PET-OMat-S (machine-learned potential) predicts that tetragonal Nb2WMo2 [#139] (ε_[100] = -4.5%, uniaxial) has an average volume per atom of 16 Å³/atom.
PET-MAD-S 1.6 (machine-learned potential) gives orthorhombic TaTi3Si4 [#47] (ε_[001] = -1%, uniaxial) an average volume per atom of 15 Å³/atom.
EAM (force field) gives orthorhombic TiTaCu6 [#25] (remark: doubtful: it relaxed to a cell whose proportions differ from the given one's by over 8%) an average volume per atom of 13 Å³/atom.
rev-vdW-DF2 gives zinc-blende gallium(III) nitride [#216] (ε_biax = +3% in the (110) plane) an average volume per atom of 12 Å³/atom. Experimentally, unstrained GaN (P63mc) has a volume of 11.52 Å³/atom (diffraction).
MACE-MPA-0 (machine-learned potential) predicts that monoclinic Li4Cd2SnGeS8 [#6] has an average volume per atom of 23 Å³/atom.
PET-OMat-S (machine-learned potential) predicts that orthorhombic Ga2AlPAs2 [#44] (ε_biax = +0.5% in the (001) plane) has an average volume per atom of 23 Å³/atom.
GGA-PBEsol gives orthorhombic ordered InAs0.75Sb0.25 [#38] (ε_biax = -1.5% in the (001) plane) an average volume per atom of 29 Å³/atom.
MACE-MPA-0 (machine-learned potential) predicts that orthorhombic TiWMoSi6 [#42] has an average volume per atom of 13 Å³/atom.